Task: estimate the vdW-DF-cx result for Ti3Sn (Cmcm) (-1.5% biaxial strain in the (001) plane).
Answer: atomic volume 17.2 Å3/atom

Q: What does PBEsol give for NbV5 (P-3m1) (+2% uniaxial strain parallel to [0001])?
A: The atomic volume is 13.8 Å3/atom.

Q: What does PET-OMat-S (machine-learned potential) give for P2RhU (P4/nmm)?
A: The atomic volume is 16.7 Å3/atom.

Q: What does PBEsol give for H3Np (P-3m1) ((0001) in-plane biaxial strain of +2.4%)?
A: The atomic volume is 9.6 Å3/atom.

Task: estimate the PBEsol result for Au4Ga4Ni3PdPt4 (I4mm).
Answer: atomic volume 14.3 Å3/atom

Q: What does r2SCAN+rVV10 give for Mo2SSe3 (Cm) (at 0.5 GPa)?
A: The atomic volume is 20.5 Å3/atom.

Task: estimate the PBEsol result for Al2Ba3In4 (C2/m) (pressurized to 3 GPa).
Answer: atomic volume 28.8 Å3/atom

Task: estimate the rev-vdW-DF2 result for ordered GeSe0.5Te0.5 (Cm).
Answer: atomic volume 25.9 Å3/atom

Task: estimate the MACE-MPA-0 (machine-learned potential) result for Ag5Au5Pt2 (Pmmm).
Answer: atomic volume 17.5 Å3/atom

Task: estimate the PBEsol result for U3O8 (Cmmm) (+0.75% biaxial strain in the (010) plane).
Answer: atomic volume 15.1 Å3/atom
As measured, unstrained U3O8 (C222) has a volume of 15.08 Å³/atom (diffraction).

Task: estimate the r2SCAN result for Ag4In4Se5S3 (P1).
Answer: atomic volume 26.7 Å3/atom

Q: What does MACE-MPA-0 (machine-learned potential) give for ordered Ba0.5Sr0.5ZrO3 (Pmma) (ordered Pmma structure with 33% unlike-atom pairs)?
A: The atomic volume is 14.9 Å3/atom.